Calculated properties

| Compound | Space group | Case | experimental value | Theory | Remark | Result |
|---|---|---|---|---|---|---|
| Au₅In (110) | P2/m | 8.5 Å film | - | WC | doubtful: the cells may differ in a second way, such as a distortion that only some of them made, so their differences needn't come from the stated change | D(E) averaged from about 0.2 eV below to about 0.2 eV above E_F 0.311 states/eV per atom |
| Cu₂Ti₃CrS₈ | R3̄m | N substitutional on S (next to 1 Cu and 3 Ti), 1 in 16 | - | HSE06 | not the ground state; doubtful | spin polarization P close to the Fermi level -60.20 %; total spin magnetic moment of the cell 5 Bohr magnetons |
| ScMoC2 | - | (11-20) film, about 8 Å thick (on the ordered crystal's own axes), with Y for the outermost Sc | - | PBEsol | - | workfunction 3.31 eV |
| tetragonal BaTiO3 | P4mm | Sr substituting for Ba, 1 in 8 | BaTiO3 (P4mm): band gap 3.1 eV (undoped, approximate) | GW (G0W0@PBEsol) | - | computed largest energy gap near the Fermi level 3.565 eV; computed occupied-unoccupied gap 3.565 eV |
| Ti₂Te | I4/mmm | Zr substitutional on Ti, 1 in 18 | - | r²SCAN+SOC | doubtful: it includes the strain energy of another functional's geometry | substitution energy 0.10 eV |
| hcp Er (101̄0) | - | 6.1 Å film | Er (A3 (hcp), P63/mmc): work function 3.12 eV (thermionic) | r²SCAN | doubtful | workfunction 3.09 eV |
| PbMn₂Br₆ | - | I substitutional on Br (next to 3 Mn) in a sheet, 1 in 18 | - | LDA | - | total spin magnetic moment of the cell 30 Bohr magnetons; largest local magnetic moment (spin contribution) 4.784 Bohr magnetons |
| Ta₂NbGa₂ | P4/mbm | - | - | HSE06 | - | D(E) averaged from about 0.4 eV below to about 0.4 eV above E_F 0.277 states/eV per atom |
| CaCdPH | P6₃mc | - | - | PET-MAD-S 1.6 (machine-learned potential) | - | ΔH_f -0.68 eV atom⁻¹ |
| AuCuIn | - | (001) film, about 14 Å thick (on the ordered crystal's own axes), with Pd for the outermost In | - | HISS | - | workfunction 5.06 eV |
| Y₅In₃ | C2/c | - | - | WC | doubtful: the average over energy may be far from the value at the Fermi level itself, and can even change the other way | D(E) averaged from about 0.4 eV below to about 0.4 eV above E_F 1.041 states/eV per atom |
| CsClF2 | Pnnm | (010) surface, 7.6 Å film | - | PBEsol | - | conduction band minimum below the vacuum level 3.07 eV |
| La₃In₂Ga₂ (010) | C2/m | 8.3 Å film | - | PET-OMat-S (machine-learned potential) | - | E_surf 0.80 J/m2 |
| SrNi₂Si₂ (101) | I4/mmm | 7.5 Å film | - | PBEsol | - | E_surf 1.27 J/m2 |
| rhombohedral LaAlO₃ | - | Pb substitutional on Al, 25% Pb | undoped LaAlO3 (R-3c): band gap 5.6 eV (single crystal, optical measurement) | B1WC | - | computed largest energy gap near the Fermi level 2.013 eV; computed occupied-unoccupied gap 0.828 eV; total spin magnetic moment of the cell 0.998 Bohr magnetons; largest local magnetic moment (spin contribution) 0.294 Bohr magnetons |
| alpha-V2O5 | Pmmn | Li substituting for V, 1 in 8 | - | HSE06 | - | substitution energy 6.29 eV |
| Ca2Pd3AuSi4 | P-4m2 | In substituting for Au, 1 in 4 | - | WC | - | D(E) averaged from about 0.4 eV below to about 0.4 eV above E_F 0.443 states/eV per atom |
| V₆Mo (112̄0) | R3̄ | 5.6 Å film | - | r²SCAN | - | D(E) averaged from about 0.2 eV below to about 0.2 eV above E_F 1.473 states/eV per atom |
| Mg₃Sc₆O | R3̄m | - | - | PBEsol | - | D(E) averaged from about 0.4 eV below to about 0.4 eV above E_F 1.293 states/eV per atom |
| SrCaPtCuAl₄ | Pm | - | - | HSE06 | - | D(E) averaged from about 0.4 eV below to about 0.4 eV above E_F 0.347 states/eV per atom; mixing enthalpy with respect to Amm2 Sr₂PtCuAl₄ and Amm2 Ca₂PtCuAl₄ 7.221 meV atom⁻¹ |
| Ge₃SeTe₂ (112̄0) | P3m1 | 8.2 Å film | - | LAK | - | valence band maximum below the vacuum level 4.90 eV |
| PdAu₄In | - | (100) film, about 9 Å thick (on the ordered crystal's own axes), with Cu for the outermost Au | - | MGGAC | doubtful: the run may have ended in a false, metastable or unconverged electronic or spin state | workfunction 4.65 eV |
| Zr₄CoGa | P4/mcc | neutral Ga-on-Co antisite defect, 24-atom cell, from the pure elements | - | HSE06 | doubtful: it includes the strain energy of another functional's geometry | formation enthalpy -1.26 eV |
| LaH₂I | R3̄m | sheet, 2 layers | - | r²SCAN+D3(BJ) | - | valence band maximum below the vacuum level 6.34 eV |